Within PET-OMat-S (machine-learned potential), gamma-ZrH (remark: without LO-TO splitting) is found to have a top zone-centre optical mode of 1295 cm-1.

Within PET-OMat-S (machine-learned potential), Cd5SeTe4 (space group C2/m, no. 12) (remark: without LO-TO splitting) is found to have a top zone-centre optical mode of 121 cm-1.

PbCdSSe (space group R3m) was studied in SevenNet-l3i5 (machine-learned potential) (remark: without LO-TO splitting), where its top zone-centre optical mode equals 193 cm-1.

Within MACE-MPA-0+D3(BJ) (machine-learned potential), In2TeSe (space group P3m1, no. 156) (remark: without LO-TO splitting) is found to have a top zone-centre optical mode of 204 cm-1.

TiNbRu2 (space group Fm-3m, no. 225) was studied in PET-MAD-S 1.6 (machine-learned potential) (remark: without LO-TO splitting), where its top zone-centre optical mode equals 247 cm-1.

NaLiSc2Se4 (space group P4/mmm, no. 123) was studied in PET-OMAD-S (machine-learned potential) (remark: without LO-TO splitting), where its top zone-centre optical mode equals 309 cm-1.

Within PET-OMat-S (machine-learned potential), TiTaRu2 (space group P4/mmm, no. 123) (+2% strain along [001], no Poisson relaxation) (remark: without LO-TO splitting) is found to have a top zone-centre optical mode of 260 cm-1.

Within LAK, Al2AsSb (space group R3m) (remark: without LO-TO splitting) is found to have a top zone-centre optical mode of 356 cm-1.

Ag4OI2 (space group I4/mmm, no. 139) was studied in SevenNet-l3i5 (machine-learned potential) (remark: without LO-TO splitting), where its top zone-centre optical mode equals 443 cm-1.

Tl2InBiF6 (space group Fm-3m, no. 225) was studied in PET-OMat-S (machine-learned potential) (remark: without LO-TO splitting), where its top zone-centre optical mode equals 426 cm-1.

RuAs4 (space group P21/c) was studied in PET-MAD-S 1.6 (machine-learned potential) (remark: without LO-TO splitting), where its top zone-centre optical mode equals 278 cm-1.

YAu2Tl (space group Fm-3m, no. 225) (under an applied pressure of 1.5 GPa) was studied in r2SCAN (remark: without LO-TO splitting), where its top zone-centre optical mode equals 129 cm-1.

Within SevenNet-0 (machine-learned potential), ZnIn6GeN8 (space group P3m1, no. 156) (remark: without LO-TO splitting) is found to have a top zone-centre optical mode of 581 cm-1.

GeSc2Se2Te2 (space group I-4m2, no. 119) was studied in PET-MAD-S 1.6 (machine-learned potential) (remark: without LO-TO splitting), where its top zone-centre optical mode equals 212 cm-1.

Within PBE, RbCdScN2 (space group P-4m2, no. 115) (at the lattice parameters of RbMgScN2) (remark: without LO-TO splitting) is found to have a top zone-centre optical mode of 521 cm-1.

MgS (space group P6_3mc, no. 186) was studied in CHGNet 0.3.0 (machine-learned potential) (remark: without LO-TO splitting), where its top zone-centre optical mode equals 277 cm-1. As measured, MgS (Fm-3m) has a highest zone-centre phonon of 240 cm⁻¹ (infrared spectroscopy).

Within PET-OMAD-S (machine-learned potential), Ti3Nb3Al2C4 (space group P3m1, no. 156) (remark: without LO-TO splitting) is found to have a top zone-centre optical mode of 655 cm-1.

Within MACE-MPA-0 (machine-learned potential), SrPbRhO4 (space group I4mm, no. 107) (remark: without LO-TO splitting) is found to have a top zone-centre optical mode of 556 cm-1.

Within MACE-MPA-0 (machine-learned potential), Sb2Al3P4As (space group R3m, no. 160) (remark: without LO-TO splitting) is found to have a top zone-centre optical mode of 402 cm-1.

Within PBE, S (space group P3121) (remark: without LO-TO splitting) is found to have a top zone-centre optical mode of 487 cm-1. Measurements on S (orthorhombic S8, Fddd) find a highest zone-centre phonon of 470 cm⁻¹ (powder, Raman).

Within rev-vdW-DF2, B2Te5 (space group I4/m) (remark: without LO-TO splitting) is found to have a top zone-centre optical mode of 599 cm-1.

Within RPBE+U, TiSiO4 (space group Cmmm, no. 65) (remark: without LO-TO splitting) is found to have a top zone-centre optical mode of 811 cm-1.

ZrP5 (space group Cmcm) was studied in PBE+D3(BJ) (remark: without LO-TO splitting), where its top zone-centre optical mode equals 503 cm-1.

Within Tersoff (force field), GeSi3 (space group P2/m, no. 10) (-2.4% (100) biaxial strain, out-of-plane dimension fixed) (remark: without LO-TO splitting) is found to have a top zone-centre optical mode of 558 cm-1. Experiment gives Si0.75Ge0.25 (diamond-type random alloy, Fd-3m) a highest zone-centre phonon of 502 cm⁻¹ (film, 300 K, Raman scattering).

Within GFN1-xTB (tight binding), SnW2MoS8 (space group P3m1, no. 156) (remark: doubtful: it relaxed to a cell whose proportions differ from the given one's by over 8%; without LO-TO splitting) is found to have a top zone-centre optical mode of 437 cm-1.

D022 MoAl3 was studied in PBEsol (remark: without LO-TO splitting), where its top zone-centre optical mode equals 380 cm-1.

MoPtSi (space group F-43m) was studied in PBEsol (remark: without LO-TO splitting), where its top zone-centre optical mode equals 260 cm-1.

Within PET-OMat-S (machine-learned potential), antifluorite Cu2Te (under an applied pressure of 3 GPa) (remark: without LO-TO splitting) is found to have a top zone-centre optical mode of 128 cm-1.

Within LDA, SnGeTe2 (space group R-3m) (+2.4% biaxial strain in the (0001) plane) (remark: without LO-TO splitting) is found to have a top zone-centre optical mode of 141 cm-1.

Within rigid-ion Morse (force field), SnGeSiO6 (space group P2, no. 3) (remark: without LO-TO splitting) is found to have a top zone-centre optical mode of 1050 cm-1.

MnZn3 (space group Pm-3m, no. 221) was studied in r2SCAN (remark: not the ground state; doubtful; without LO-TO splitting), where its top zone-centre optical mode equals 228 cm-1.

Tl2CdGeTe4 (space group I-42m, no. 121) was studied in PBE (remark: without LO-TO splitting), where its top zone-centre optical mode equals 206 cm-1.